Relaxed structures from a DFT study of Ru on Zr's site in ZrSiO4 (I41/amd)

They can include metastable forms and reference structures, such as a clean host or a free molecule. Learned potentials proposed many of the starting structures, and made any amorphous part.

A periodic cell (O64RuSi16Zr15, charge -2), relaxed in r2SCAN with forces of up to 0.33 eV/Å left:
96
Lattice="6.6226 -6.6226 5.988 6.6226 6.6226 5.988 -6.6226 -6.6226 5.988" pbc="T T T"
O -1.225 -1.659 2.68
O 1.225 -1.658 2.682
Si 0 -1.659 3.74
Zr 3.322 1.657 3.746
O 3.331 -2.877 4.163
O 3.333 -0.441 4.163
O 0 -2.88 4.81
O 0 -0.441 4.812
Zr 0 -4.969 5.243
Si 3.359 -1.659 5.253
O -4.523 -4.975 5.661
O -2.09 -4.969 5.675
O 2.09 -4.969 5.675
O 4.524 -4.974 5.66
O 2.09 1.649 5.675
O 4.524 1.656 5.661
O 2.085 -1.66 6.284
O 4.531 -1.659 6.346
Si -3.316 -4.971 6.739
Si 3.317 -4.97 6.739
Zr -0.001 -1.657 6.729
Si 3.316 1.651 6.739
Zr 6.624 4.965 6.729
O 0.001 -3.746 7.145
O 0 -6.179 7.174
O 6.623 -6.206 7.186
O 6.624 -3.772 7.168
Ru 6.623 -1.658 7.225
O 6.623 0.458 7.165
O 6.623 2.89 7.191
O -3.317 -6.194 7.806
O 3.317 -6.194 7.806
O -3.313 -3.76 7.815
O 3.313 -3.761 7.815
O 3.313 0.442 7.815
O 3.318 2.874 7.806
Zr -3.3 -8.284 8.237
Zr 3.301 -8.283 8.242
Si 0 -4.951 8.24
Si 6.623 -4.971 8.239
Zr 3.32 -1.66 8.203
Si 6.623 1.653 8.241
O -1.222 -8.283 8.621
O 1.222 -8.283 8.62
O -1.215 -1.66 8.648
O 1.215 -1.66 8.648
O 5.284 -1.664 8.849
O 7.962 -1.664 8.85
O 5.404 -4.973 9.324
O 7.842 -4.974 9.325
O -1.238 -4.911 9.279
O 1.238 -4.91 9.279
O 5.402 1.653 9.324
O 7.843 1.654 9.325
Si 0 -8.282 9.731
Zr 3.303 -4.965 9.736
Si 0 -1.66 9.736
Zr 3.299 1.648 9.735
Zr 9.945 1.648 9.733
Si 6.623 -1.661 9.775
O 3.291 -9.501 10.151
O 3.29 -7.062 10.152
O 3.266 -2.889 10.172
O 9.98 -2.889 10.173
O 3.267 -0.429 10.173
O 9.979 -0.429 10.173
O 0 -9.615 10.597
O 0 -6.947 10.593
O 0 -2.882 10.809
O 6.623 -2.891 10.84
O 0 -0.437 10.807
O 6.623 -0.43 10.839
Zr 0.001 -11.511 11.242
Si 3.264 -8.282 11.24
Zr 0 -5.052 11.24
Zr 6.62 -4.974 11.235
Si 3.296 -1.66 11.226
Si 9.95 -1.66 11.225
O 2.098 -4.966 11.649
O 4.533 -4.973 11.663
O 2.091 -8.281 12.333
O 4.537 -8.283 12.271
O 2.092 -1.659 12.315
O 4.529 -1.659 12.284
O 8.718 -1.66 12.285
O 11.153 -1.659 12.316
Si 3.306 -4.971 12.727
Zr 6.622 -1.661 12.745
O 6.623 -6.196 13.135
O 6.624 -3.763 13.163
O 3.308 -6.181 13.803
O 3.304 -3.748 13.795
Zr 3.304 -8.281 14.191
Si 6.623 -4.99 14.228
O 5.386 -5.029 15.269
O 7.859 -5.029 15.269

A periodic cell (O64RuSi16Zr15, charge -2, atomic moments summing to 1.9 μB), relaxed in r2SCAN with forces of up to 0.23 eV/Å left:
96
Lattice="6.6226 -6.6226 5.988 6.6226 6.6226 5.988 -6.6226 -6.6226 5.988" pbc="T T T"
O -1.225 -1.66 2.684
O 1.225 -1.659 2.685
Si 0 -1.66 3.744
Zr 3.319 1.658 3.748
O 3.331 -2.876 4.175
O 3.332 -0.443 4.175
O 0 -2.884 4.807
O 0 -0.436 4.807
Zr 0 -4.976 5.244
Si 3.336 -1.66 5.267
O -4.519 -4.978 5.661
O -2.088 -4.966 5.675
O 2.089 -4.966 5.675
O 4.519 -4.977 5.66
O 2.087 1.647 5.674
O 4.52 1.659 5.661
O 2.068 -1.66 6.291
O 4.494 -1.66 6.383
Si -3.314 -4.969 6.742
Si 3.314 -4.969 6.742
Zr -0.001 -1.656 6.742
Si 3.313 1.649 6.741
Zr 6.624 4.964 6.736
Ru 6.623 -1.659 6.934
O 6.624 -3.783 7.1
O 0.001 -3.745 7.147
O 6.623 0.466 7.1
O 0.001 -6.178 7.183
O 6.623 -6.206 7.192
O 6.623 2.888 7.193
O -3.316 -6.193 7.811
O 3.315 -6.192 7.811
O -3.309 -3.759 7.82
O 3.308 -3.76 7.82
O 3.308 0.44 7.819
O 3.316 2.873 7.81
Zr -3.301 -8.284 8.239
Zr 3.302 -8.283 8.244
Si 0 -4.948 8.24
Si 6.623 -4.946 8.219
Zr 3.34 -1.66 8.232
Si 6.623 1.628 8.22
O -1.226 -8.281 8.615
O 1.227 -8.281 8.615
O -1.219 -1.66 8.66
O 1.219 -1.659 8.66
O 5.315 -1.66 8.869
O 7.931 -1.66 8.869
O -1.236 -4.908 9.283
O 1.237 -4.908 9.283
O 5.406 -4.945 9.31
O 7.84 -4.944 9.311
O 5.404 1.625 9.31
O 7.841 1.626 9.311
Si 0 -8.282 9.711
Zr 3.306 -4.965 9.738
Si 0 -1.659 9.739
Zr 3.302 1.647 9.736
Zr 9.942 1.646 9.734
Si 6.623 -1.66 9.796
O 3.291 -9.5 10.163
O 3.291 -7.064 10.164
O 3.264 -2.889 10.18
O 9.982 -2.89 10.18
O 3.265 -0.429 10.181
O 9.981 -0.429 10.181
O 0 -9.609 10.586
O 0 -6.954 10.586
O -0.001 -2.879 10.814
O 0 -0.44 10.815
O 6.622 -2.887 10.87
O 6.623 -0.433 10.87
Zr 0.001 -11.534 11.232
Zr 0 -5.029 11.231
Zr 6.62 -4.967 11.235
Si 3.295 -1.659 11.233
Si 9.951 -1.66 11.233
Si 3.287 -8.282 11.254
O 2.103 -4.964 11.649
O 4.535 -4.975 11.663
O 4.555 -8.283 12.279
O 2.09 -1.659 12.321
O 4.524 -1.659 12.292
O 8.723 -1.659 12.293
O 11.155 -1.659 12.322
O 2.129 -8.282 12.371
Si 3.309 -4.972 12.73
Zr 6.622 -1.66 12.747
O 6.623 -6.196 13.136
O 6.623 -3.763 13.172
O 3.313 -6.183 13.807
O 3.306 -3.749 13.799
Zr 3.284 -8.281 14.22
Si 6.623 -4.992 14.228
O 5.387 -5.033 15.272
O 7.858 -5.033 15.272

A periodic cell (O64RuSi16Zr15, atomic moments summing to 1.9 μB), relaxed in r2SCAN with forces of up to 0.22 eV/Å left:
96
Lattice="6.6226 -6.6226 5.988 6.6226 6.6226 5.988 -6.6226 -6.6226 5.988" pbc="T T T"
O -1.23 -1.661 2.669
O 1.219 -1.66 2.671
Si -0.006 -1.662 3.73
Zr 3.313 1.65 3.747
O 3.361 -2.878 4.182
O 3.364 -0.443 4.181
O -0.006 -2.875 4.811
O -0.006 -0.45 4.813
Zr -0.005 -4.963 5.25
Si 3.412 -1.661 5.26
O -4.538 -4.98 5.661
O -2.099 -4.965 5.671
O 2.088 -4.963 5.671
O 4.527 -4.981 5.659
O 2.086 1.643 5.67
O 4.525 1.66 5.659
O 2.16 -1.661 6.316
O 4.646 -1.661 6.345
Si -3.326 -4.97 6.738
Si 3.315 -4.969 6.737
Zr -0.008 -1.657 6.71
Si 3.313 1.648 6.737
Zr 6.618 4.962 6.73
O -0.005 -3.731 7.139
Ru 6.611 -1.67 7.1
O -0.006 -6.173 7.175
O 6.618 -6.15 7.161
O 6.615 -3.693 7.161
O 6.615 0.365 7.154
O 6.617 2.824 7.166
O -3.319 -6.187 7.816
O 3.307 -6.186 7.815
O -3.346 -3.744 7.804
O 3.337 -3.743 7.804
O 3.331 0.423 7.804
O 3.311 2.865 7.815
Zr -3.301 -8.285 8.236
Zr 3.29 -8.285 8.241
Si -0.006 -4.941 8.23
Si 6.617 -4.938 8.237
Zr 3.265 -1.66 8.233
Si 6.617 1.607 8.236
O -1.225 -8.291 8.633
O 1.214 -8.29 8.631
O -1.218 -1.661 8.644
O 1.204 -1.661 8.644
O 5.406 -1.653 8.714
O 7.824 -1.655 8.71
O 5.399 -4.951 9.315
O -1.241 -4.893 9.277
O 1.23 -4.893 9.276
O 7.834 -4.949 9.315
O 5.398 1.618 9.314
O 7.836 1.618 9.314
Si -0.005 -8.28 9.735
Zr 3.299 -4.973 9.737
Si -0.008 -1.659 9.737
Zr 3.297 1.655 9.735
Zr 9.937 1.654 9.732
Si 6.617 -1.66 9.82
O 3.312 -2.872 10.149
O 9.919 -2.872 10.149
O 3.251 -9.502 10.17
O 3.248 -7.064 10.169
O 3.308 -0.447 10.15
O 9.923 -0.446 10.15
O -0.005 -6.957 10.626
O -0.005 -9.578 10.665
O -0.006 -2.875 10.81
O 6.617 -2.89 10.839
O -0.006 -0.44 10.807
O 6.619 -0.435 10.847
Zr -0.005 -11.544 11.2
Si 3.201 -8.283 11.247
Zr -0.006 -5.016 11.198
Zr 6.615 -4.985 11.243
Si 3.303 -1.66 11.233
Si 9.931 -1.66 11.231
O 2.085 -4.963 11.647
O 4.524 -4.977 11.659
O 1.971 -8.283 12.336
O 4.453 -8.284 12.302
O 2.085 -1.661 12.302
O 4.527 -1.659 12.296
O 8.708 -1.66 12.298
O 11.148 -1.66 12.302
Si 3.298 -4.973 12.725
Zr 6.616 -1.664 12.778
O 6.617 -6.212 13.133
O 6.618 -3.771 13.156
O 3.28 -6.199 13.792
O 3.299 -3.757 13.804
Zr 3.342 -8.282 14.218
Si 6.617 -4.998 14.217
O 5.386 -5.031 15.27
O 7.848 -5.032 15.269

A periodic cell (O64RuSi16Zr15, atomic moments summing to 3.8 μB), relaxed in r2SCAN with forces of up to 0.14 eV/Å left:
96
Lattice="6.6226 -6.6226 5.988 6.6226 6.6226 5.988 -6.6226 -6.6226 5.988" pbc="T T T"
O -1.226 -1.659 2.671
O 1.215 -1.66 2.671
Si -0.006 -1.66 3.742
Zr 3.31 1.653 3.745
O 3.347 -2.88 4.18
O 3.348 -0.44 4.181
O -0.006 -2.884 4.808
O -0.006 -0.437 4.809
Zr -0.006 -4.979 5.242
Si 3.369 -1.66 5.257
O -4.541 -4.961 5.668
O -2.099 -4.969 5.664
O 2.087 -4.968 5.663
O 4.529 -4.963 5.668
O 2.088 1.648 5.664
O 4.529 1.643 5.668
O 2.129 -1.66 6.313
O 4.584 -1.66 6.369
Si -3.32 -4.968 6.738
Si 3.308 -4.968 6.739
Zr -0.005 -1.662 6.726
Si 3.308 1.648 6.739
Zr 6.616 4.963 6.748
Ru 6.617 -1.659 6.802
O -0.006 -3.743 7.149
O 6.617 -3.657 7.123
O 6.616 0.337 7.123
O -0.005 -6.182 7.167
O 6.617 -6.124 7.158
O 6.617 2.804 7.159
O -3.322 -6.189 7.813
O 3.309 -6.189 7.813
O -3.318 -3.749 7.813
O 3.306 -3.749 7.812
O 3.306 0.429 7.812
O 3.31 2.869 7.813
Zr -3.306 -8.282 8.242
Zr 3.295 -8.282 8.239
Si -0.006 -4.956 8.229
Si 6.617 -4.895 8.224
Si 6.617 1.575 8.223
Zr 3.304 -1.66 8.256
O -1.224 -8.284 8.639
O 1.213 -8.284 8.64
O -1.22 -1.661 8.653
O 1.207 -1.661 8.653
O 5.357 -1.661 8.749
O 7.874 -1.66 8.745
O -1.23 -4.937 9.295
O 1.218 -4.937 9.295
O 5.396 -4.921 9.296
O 7.837 -4.921 9.296
O 5.397 1.599 9.296
O 7.837 1.599 9.296
Si -0.006 -8.283 9.723
Zr 3.3 -4.97 9.732
Si -0.006 -1.66 9.736
Zr 3.302 1.649 9.733
Zr 9.932 1.649 9.734
Si 6.616 -1.661 9.763
O 3.265 -9.502 10.168
O 3.265 -7.064 10.168
O 3.278 -2.884 10.171
O 9.954 -2.883 10.171
O 3.277 -0.437 10.171
O 9.954 -0.437 10.171
O -0.006 -9.551 10.716
O -0.006 -7.015 10.714
O -0.006 -2.875 10.818
O 6.617 -2.881 10.836
O -0.006 -0.445 10.817
O 6.618 -0.441 10.836
Zr -0.006 -11.584 11.202
Si 3.244 -8.283 11.245
Zr -0.006 -4.982 11.203
Zr 6.618 -4.963 11.228
Si 3.293 -1.66 11.238
Si 9.94 -1.66 11.238
O 2.082 -4.981 11.656
O 4.524 -4.974 11.652
O 4.483 -8.283 12.301
O 2.078 -1.66 12.316
O 4.518 -1.661 12.303
O 8.716 -1.661 12.304
O 11.156 -1.659 12.314
O 2.028 -8.282 12.356
Si 3.303 -4.975 12.727
Zr 6.618 -1.66 12.736
O 6.617 -6.202 13.137
O 6.617 -3.762 13.154
O 3.305 -6.194 13.801
O 3.301 -3.754 13.801
Zr 3.306 -8.284 14.244
Si 6.617 -4.988 14.217
O 5.393 -5.005 15.282
O 7.841 -5.004 15.283

A periodic cell (O64RuSi16Zr15, charge +2, atomic moments summing to 1.9 μB), relaxed in r2SCAN with forces of up to 0.21 eV/Å left:
96
Lattice="6.6226 -6.6226 5.988 6.6226 6.6226 5.988 -6.6226 -6.6226 5.988" pbc="T T T"
O -1.221 -1.656 2.667
O 1.222 -1.656 2.668
Si 0 -1.649 3.737
Zr 3.304 1.651 3.74
O 3.385 -2.875 4.179
O 3.366 -0.434 4.182
O 0 -2.86 4.827
O 0 -0.434 4.814
Zr 0.001 -4.954 5.248
Si 3.407 -1.655 5.239
O -4.532 -4.983 5.661
O -2.091 -4.96 5.664
O 2.092 -4.959 5.664
O 4.533 -4.981 5.66
O 4.546 1.649 5.669
O 2.097 1.651 5.658
O 2.198 -1.659 6.327
O 4.681 -1.66 6.338
Si -3.314 -4.969 6.736
Si 3.315 -4.967 6.736
Zr -0.001 -1.65 6.71
Si 3.316 1.651 6.737
Zr 6.624 4.987 6.748
Ru 6.623 -1.562 6.849
O -0.001 -6.177 7.141
O 6.62 -3.623 7.12
O 6.623 2.824 7.143
O 6.623 -6.103 7.158
O 0.001 -3.732 7.175
O 6.627 0.379 7.156
O -3.313 -6.183 7.818
O 3.313 -6.183 7.817
O -3.323 -3.737 7.803
O 3.324 -3.737 7.803
O 3.344 0.416 7.797
O 3.306 2.869 7.815
Zr -3.306 -8.28 8.229
Zr 3.307 -8.278 8.233
Si 0 -4.973 8.226
Si 6.623 -4.873 8.222
Zr 3.249 -1.659 8.258
Si 6.624 1.647 8.253
O -1.209 -1.654 8.645
O 1.209 -1.653 8.645
O 5.464 -1.63 8.57
O 7.783 -1.646 8.57
O -1.213 -8.235 8.677
O 1.214 -8.225 8.675
O -1.208 -5.001 9.317
O 1.21 -5.001 9.317
O 5.404 -4.906 9.294
O 7.842 -4.904 9.294
O 5.399 1.641 9.303
O 7.847 1.644 9.304
Si 0.001 -8.338 9.743
Zr 3.321 -4.972 9.729
Si 0 -1.66 9.73
Si 6.623 -1.644 9.745
Zr 3.299 1.655 9.733
Zr 9.945 1.654 9.732
O 3.33 -2.868 10.146
O 9.918 -2.868 10.146
O 3.348 -0.452 10.143
O 9.898 -0.452 10.144
O 3.236 -9.499 10.168
O 3.259 -7.056 10.171
O 0.012 -9.624 10.688
O -0.001 -2.881 10.799
O 6.618 -2.865 10.781
O 0 -0.461 10.817
O 6.628 -0.425 10.78
O -0.006 -7.205 10.962
Zr 0.001 -11.624 11.203
Si 3.216 -8.277 11.226
Zr 6.62 -4.968 11.223
Zr 0 -4.924 11.2
Si 3.319 -1.658 11.238
Si 9.928 -1.658 11.238
O 4.525 -4.972 11.647
O 2.077 -4.973 11.656
O 1.941 -8.276 12.324
O 4.424 -8.282 12.315
O 2.087 -1.657 12.294
O 4.539 -1.657 12.308
O 8.708 -1.661 12.308
O 11.158 -1.655 12.295
Si 3.306 -4.972 12.725
Zr 6.622 -1.649 12.746
O 6.622 -6.202 13.123
O 6.625 -3.748 13.155
O 3.277 -6.206 13.786
O 3.316 -3.754 13.803
Zr 3.374 -8.281 14.246
Si 6.623 -4.99 14.208
O 5.397 -5.027 15.272
O 7.849 -5.031 15.271

A periodic cell (O64RuSi16Zr15, charge -4), relaxed in r2SCAN with forces of up to 0.27 eV/Å left:
96
Lattice="6.6226 -6.6226 5.988 6.6226 6.6226 5.988 -6.6226 -6.6226 5.988" pbc="T T T"
O -1.255 -1.66 2.66
O 1.185 -1.661 2.654
Si -0.031 -1.66 3.728
Zr 3.348 1.683 3.751
O 3.271 -2.874 4.147
O 3.271 -0.443 4.146
O 3.634 3.621 4.265
O -0.032 -2.896 4.777
O -0.029 -0.425 4.776
Zr -0.004 -5.001 5.228
Si 3.266 -1.659 5.244
O -4.523 -4.989 5.634
O 2.101 -4.994 5.668
O -2.097 -4.94 5.668
O 4.555 -4.839 5.698
O 4.553 1.536 5.695
O 2.1 1.671 5.666
O 1.987 -1.66 6.253
O 4.421 -1.658 6.341
Si -3.329 -4.966 6.727
Si 3.323 -4.95 6.733
Zr -0.06 -1.657 6.749
Si 3.321 1.632 6.732
Zr 6.521 4.961 6.69
O 0.005 -3.767 7.13
O 0.005 -6.19 7.161
O 6.604 -6.194 7.174
O 6.743 -3.762 7.165
O 6.741 0.439 7.165
O 6.607 2.87 7.175
Ru 6.94 -1.664 7.398
O -3.321 -6.191 7.786
O 3.337 -6.175 7.793
O -3.369 -3.754 7.799
O 3.261 -3.76 7.826
O 3.265 0.44 7.823
O 3.332 2.855 7.794
Zr -3.342 -8.286 8.229
Zr 3.272 -8.284 8.172
Si 0.008 -4.964 8.223
Si 6.646 -4.959 8.23
Zr 3.383 -1.66 8.186
Si 6.647 1.635 8.232
O -1.253 -8.282 8.631
O 1.192 -8.282 8.617
O -1.229 -1.662 8.588
O 1.215 -1.66 8.665
O 5.324 -1.661 8.79
O -1.226 -4.965 9.26
O 5.405 -4.953 9.29
O 7.848 -4.969 9.332
O 1.235 -4.927 9.274
O 5.402 1.633 9.288
O 7.849 1.643 9.335
Si -0.021 -8.282 9.727
Zr 3.309 -4.96 9.719
Si -0.047 -1.66 9.703
Si 6.797 -1.654 9.681
Zr 3.305 1.64 9.715
Zr 9.973 1.62 9.739
O 8.464 -1.615 9.909
O 3.273 -9.51 10.117
O 3.27 -7.055 10.118
O 3.282 -2.895 10.179
O 3.283 -0.426 10.179
O 10.297 -0.303 10.276
O 0.005 -9.599 10.619
O 0.003 -6.963 10.617
O -0.035 -2.886 10.791
O 6.529 -2.892 10.82
O -0.03 -0.435 10.792
O 6.502 -0.425 10.828
Si 9.809 -1.65 11.1
Zr 0.002 -11.504 11.231
Si 3.287 -8.283 11.188
Zr 0.002 -5.06 11.231
Zr 6.618 -4.943 11.219
Si 3.27 -1.661 11.223
O 2.099 -4.956 11.624
O 4.526 -5.002 11.658
O 4.542 -8.282 12.197
O 2.088 -8.288 12.259
O 2.045 -1.661 12.291
O 4.476 -1.664 12.311
O 8.702 -1.656 12.348
O 11.069 -1.668 12.305
Si 3.294 -4.981 12.716
Zr 6.586 -1.66 12.694
O 6.628 -6.175 13.119
O 6.627 -3.75 13.146
O 3.252 -6.194 13.789
O 3.3 -3.756 13.775
Zr 2.983 -8.284 14.168
Si 6.631 -4.975 14.21
O 5.398 -4.972 15.249
O 7.857 -5.014 15.262

A periodic cell (O64RuSi16Zr15, charge -3, atomic moments summing to 1 μB), relaxed in r2SCAN with forces of up to 0.31 eV/Å left:
96
Lattice="6.6226 -6.6226 5.988 6.6226 6.6226 5.988 -6.6226 -6.6226 5.988" pbc="T T T"
O 1.177 -1.66 2.643
O -1.265 -1.66 2.659
Si -0.037 -1.66 3.721
Zr 3.345 1.668 3.752
O 3.265 -2.875 4.144
O 3.266 -0.444 4.144
O 3.658 3.64 4.24
O -0.033 -2.893 4.775
O -0.032 -0.427 4.774
Zr -0.006 -4.999 5.227
Si 3.263 -1.659 5.239
O -4.532 -4.977 5.649
O 2.105 -5.007 5.662
O -2.101 -4.944 5.667
O 4.554 -4.853 5.696
O 4.553 1.542 5.694
O 2.103 1.683 5.662
O 1.987 -1.659 6.253
O 4.407 -1.66 6.345
Si -3.328 -4.961 6.73
Si 3.322 -4.956 6.735
Zr -0.041 -1.657 6.719
Si 3.32 1.637 6.734
Zr 6.519 4.962 6.696
O -0.001 -3.761 7.13
O 0.002 -6.187 7.154
O 6.605 -6.166 7.162
O 6.73 -3.712 7.196
O 6.728 0.392 7.196
O 6.607 2.845 7.163
Ru 6.901 -1.662 7.367
O -3.323 -6.184 7.792
O 3.331 -6.178 7.801
O 3.26 -3.759 7.822
O -3.349 -3.744 7.805
O 3.263 0.44 7.82
O 3.328 2.858 7.801
Zr -3.346 -8.285 8.224
Zr 3.261 -8.283 8.178
Si 0.007 -4.964 8.22
Si 6.641 -4.949 8.235
Zr 3.358 -1.659 8.177
Si 6.641 1.627 8.237
O -1.259 -8.283 8.632
O 1.184 -8.281 8.609
O -1.227 -1.662 8.592
O 1.201 -1.659 8.652
O 5.35 -1.659 8.76
O -1.225 -4.966 9.263
O 5.401 -4.954 9.291
O 7.849 -4.959 9.328
O 1.231 -4.923 9.276
O 5.399 1.635 9.29
O 7.85 1.636 9.329
Si -0.024 -8.282 9.724
Zr 3.305 -4.963 9.721
Si -0.036 -1.659 9.712
Si 6.796 -1.656 9.689
Zr 3.301 1.644 9.719
Zr 9.969 1.634 9.739
O 8.472 -1.634 9.831
O 3.244 -9.507 10.146
O 3.244 -7.058 10.146
O 3.284 -2.891 10.167
O 3.285 -0.428 10.168
O 10.305 -0.331 10.236
O 0.012 -9.595 10.626
O 0.009 -6.967 10.623
O -0.035 -2.886 10.791
O 6.531 -2.893 10.81
O -0.033 -0.434 10.791
O 6.515 -0.426 10.815
Si 9.81 -1.654 11.101
Zr 0 -11.506 11.217
Si 3.261 -8.282 11.218
Zr -0.001 -5.057 11.218
Zr 6.616 -4.945 11.218
Si 3.268 -1.66 11.218
O 2.09 -4.967 11.637
O 4.522 -4.997 11.655
O 4.533 -8.282 12.218
O 2.042 -1.66 12.286
O 4.474 -1.662 12.308
O 8.692 -1.656 12.326
O 11.063 -1.663 12.303
O 2.098 -8.283 12.357
Si 3.295 -4.983 12.719
Zr 6.579 -1.66 12.696
O 6.619 -6.181 13.12
O 6.626 -3.753 13.141
O 3.273 -6.201 13.794
O 3.297 -3.761 13.781
Zr 3.222 -8.283 14.231
Si 6.629 -4.976 14.207
O 5.399 -4.971 15.252
O 7.853 -5.018 15.263

A periodic cell (O64RuSi16Zr15, charge -1, atomic moments summing to 1 μB), relaxed in r2SCAN with forces of up to 0.16 eV/Å left:
96
Lattice="6.6226 -6.6226 5.988 6.6226 6.6226 5.988 -6.6226 -6.6226 5.988" pbc="T T T"
O -1.232 -1.661 2.675
O 1.22 -1.66 2.676
Si -0.006 -1.662 3.735
Zr 3.313 1.652 3.745
O 3.339 -2.877 4.175
O 3.342 -0.443 4.174
O -0.006 -2.878 4.812
O -0.006 -0.448 4.813
Zr -0.006 -4.966 5.244
Si 3.379 -1.66 5.259
O -4.528 -4.99 5.656
O -2.095 -4.966 5.673
O 2.083 -4.965 5.672
O 4.517 -4.99 5.655
O 2.082 1.645 5.672
O 4.516 1.67 5.655
O 2.12 -1.66 6.306
O 4.578 -1.658 6.348
Si -3.322 -4.973 6.737
Si 3.311 -4.972 6.737
Zr -0.006 -1.658 6.723
Si 3.309 1.652 6.737
Zr 6.618 4.96 6.724
O 6.616 -3.763 7.147
O -0.005 -3.739 7.143
Ru 6.616 -1.671 7.097
O 6.616 0.433 7.14
O -0.006 -6.177 7.177
O 6.617 -6.196 7.177
O 6.617 2.87 7.18
O -3.32 -6.192 7.811
O 3.307 -6.191 7.81
O -3.334 -3.753 7.807
O 3.323 -3.753 7.807
O 3.318 0.433 7.808
O 3.31 2.871 7.811
Zr -3.303 -8.284 8.237
Zr 3.292 -8.284 8.242
Si 6.617 -4.963 8.232
Si -0.006 -4.947 8.236
Zr 3.301 -1.66 8.214
Si 6.617 1.63 8.23
O -1.227 -8.29 8.631
O 1.215 -8.289 8.63
O -1.223 -1.661 8.647
O 1.211 -1.661 8.648
O 5.389 -1.657 8.739
O 7.845 -1.659 8.739
O 5.4 -4.968 9.318
O 7.834 -4.967 9.318
O -1.242 -4.903 9.279
O 1.23 -4.903 9.279
O 5.399 1.637 9.316
O 7.835 1.637 9.317
Si -0.005 -8.281 9.734
Zr 3.3 -4.971 9.735
Si -0.006 -1.659 9.734
Zr 3.298 1.652 9.733
Zr 9.935 1.652 9.73
Si 6.617 -1.661 9.81
O 3.271 -9.501 10.163
O 3.269 -7.064 10.162
O 3.31 -2.876 10.151
O 9.924 -2.876 10.151
O 3.307 -0.443 10.152
O 9.927 -0.443 10.153
O -0.005 -6.954 10.615
O -0.006 -9.584 10.653
O -0.006 -2.879 10.806
O 6.617 -2.89 10.845
O -0.006 -0.438 10.803
O 6.618 -0.436 10.849
Zr -0.005 -11.532 11.229
Si 3.232 -8.282 11.246
Zr -0.006 -5.03 11.226
Zr 6.614 -4.982 11.237
Si 3.304 -1.66 11.227
Si 9.93 -1.66 11.226
O 2.094 -4.953 11.643
O 4.528 -4.976 11.661
O 2.034 -8.28 12.336
O 4.492 -8.284 12.293
O 2.088 -1.66 12.3
O 4.527 -1.659 12.293
O 8.708 -1.66 12.295
O 11.145 -1.66 12.301
Si 3.301 -4.97 12.725
Zr 6.616 -1.663 12.771
O 6.617 -6.205 13.137
O 6.617 -3.767 13.16
O 3.293 -6.189 13.795
O 3.3 -3.751 13.799
Zr 3.311 -8.281 14.201
Si 6.616 -4.993 14.224
O 5.384 -5.024 15.272
O 7.849 -5.025 15.272

A periodic cell (O64RuSi16Zr15, charge -1, atomic moments summing to 2.9 μB), relaxed in r2SCAN with forces of up to 0.16 eV/Å left:
96
Lattice="6.6226 -6.6226 5.988 6.6226 6.6226 5.988 -6.6226 -6.6226 5.988" pbc="T T T"
O -1.227 -1.661 2.677
O 1.216 -1.66 2.679
Si -0.006 -1.661 3.746
Zr 3.312 1.656 3.746
O 3.33 -2.877 4.173
O 3.331 -0.443 4.173
O -0.006 -2.883 4.812
O -0.006 -0.439 4.813
Zr -0.006 -4.978 5.239
Si 3.342 -1.66 5.258
O -4.531 -4.975 5.664
O -2.096 -4.968 5.67
O 2.085 -4.968 5.669
O 4.52 -4.975 5.663
O 2.084 1.647 5.668
O 4.52 1.655 5.664
O 2.095 -1.661 6.305
O 4.529 -1.66 6.364
Si -3.318 -4.971 6.741
Si 3.307 -4.97 6.74
Zr -0.007 -1.657 6.741
Ru 6.615 -1.662 6.749
Si 3.306 1.65 6.74
Zr 6.618 4.963 6.74
O 6.618 -3.74 7.12
O 6.617 0.42 7.119
O -0.005 -6.183 7.171
O 6.617 -6.176 7.172
O -0.005 -3.746 7.152
O 6.617 2.855 7.174
O -3.321 -6.193 7.811
O 3.309 -6.192 7.811
O -3.313 -3.757 7.817
O 3.301 -3.758 7.817
O 3.3 0.437 7.816
O 3.31 2.872 7.811
Zr -3.31 -8.284 8.235
Zr 3.298 -8.283 8.239
Si -0.005 -4.958 8.234
Si 6.618 -4.932 8.222
Zr 3.329 -1.66 8.241
Si 6.617 1.611 8.223
O -1.228 -8.282 8.629
O 1.216 -8.282 8.628
O -1.224 -1.661 8.658
O 1.212 -1.661 8.658
O 5.345 -1.66 8.779
O 7.887 -1.66 8.778
O -1.232 -4.939 9.294
O 1.221 -4.939 9.294
O 5.4 -4.945 9.305
O 7.835 -4.945 9.306
O 5.398 1.623 9.305
O 7.836 1.623 9.306
Si -0.006 -8.283 9.711
Zr 3.303 -4.967 9.736
Si -0.006 -1.66 9.735
Zr 3.299 1.647 9.734
Zr 9.934 1.647 9.732
Si 6.616 -1.661 9.762
O 3.28 -9.501 10.163
O 3.28 -7.065 10.162
O 3.277 -2.885 10.172
O 9.957 -2.885 10.173
O 3.277 -0.434 10.173
O 9.957 -0.434 10.173
O -0.006 -9.556 10.688
O -0.006 -7.008 10.687
O -0.006 -2.88 10.812
O 6.617 -2.884 10.84
O -0.006 -0.441 10.812
O 6.617 -0.438 10.841
Zr -0.005 -11.563 11.225
Si 3.267 -8.283 11.246
Zr -0.006 -5.001 11.224
Zr 6.615 -4.967 11.231
Si 3.293 -1.66 11.234
Si 9.941 -1.66 11.234
O 2.091 -4.968 11.652
O 4.527 -4.975 11.657
O 4.514 -8.284 12.292
O 2.079 -1.66 12.313
O 4.519 -1.659 12.296
O 8.716 -1.66 12.297
O 11.154 -1.66 12.314
O 2.08 -8.283 12.352
Si 3.305 -4.972 12.728
Zr 6.616 -1.661 12.73
O 6.617 -6.197 13.142
O 6.618 -3.759 13.159
O 3.31 -6.186 13.804
O 3.301 -3.75 13.799
Zr 3.282 -8.281 14.229
Si 6.617 -4.984 14.222
O 5.391 -5.003 15.283
O 7.843 -5.003 15.283
